Simulation summary

Task: estimate the HSE06 result for AuPbAs in P3m1.
Answer: atomic volume 24 Å³ per atom

Task: estimate the PBEsol result for cubic YOH in F-43m, no. 216.
Answer: atomic volume 12 Å³ per atom

Task: estimate the r²SCAN result for anti-La2O3-type Mg3N2.
Answer: atomic volume 11 Å³ per atom

Q: What does LDA give for Nb2CrMo3 in R-3m, no. 166?
A: The atomic volume is 16 Å³ per atom.

Q: What does rev-vdW-DF2 give for Nb2Mo in Cmcm?
A: The atomic volume is 17 Å³ per atom.

Task: estimate the r²SCAN result for Mg2SeTe in P3m1 (at 1.5 GPa).
Answer: atomic volume 29 Å³ per atom

Task: estimate the r²SCAN+SOC result for TiCuB in Cmcm.
Answer: atomic volume 11 Å³ per atom

As measured, VN (Fm-3m) has a volume of 8.82 Å³/atom (293 K, diffraction).
Q: What does HSE06 give for WC-type VN?
A: The atomic volume is 8 Å³ per atom.